Simulation summary

Compound; Space group; Case; Method; Result; experiment
Pb3CdS4; Amm2; -; LDA; hole effective mass (harmonic mean over directions) 0.241 m_e; -
HfNbGaC; P-6m2; -; r2SCAN; "crystal density 9.650 g/cm³; average nearest-neighbor distance 2.384 Å; cell length a 3.191 Å; cell parameter along the c axis 13.78 Å; ⟨d_NN⟩ (Hf site, 3-fold coordination) 2.239 Å"; -
Nb3Ga2; P4/mbm; -; r2SCAN; average volume per atom 16.7 Å³ per atom; volume = 16.77 Å³/atom (diffraction)
YTeF; P63/mmc; +3.6% uniaxial strain along [11-20]; SevenNet-0 (machine-learned potential); "strain energy E_s 4.612 meV per atom; σ (uniaxial, tension positive) 1.686 GPa"; -